## tetragonal SrSnO3 in I4/mcm
r2SCANh results
average volume per atom: 13.1 Å3/atom
lab value: SrSnO3 (Pnma): volume = 13.13 Å³/atom (diffraction)

## Ga2Ag3Pt5 in No. 187
revTPSS results
average volume per atom: 16.7 Å3/atom

## Pd7PbBrF15 in No. 146
r2SCAN0 results
average volume per atom: 13.8 Å3/atom

## Ni7Mo3Nb2P11S2 in No. 156
r²SCAN results
average volume per atom: 14.0 Å3/atom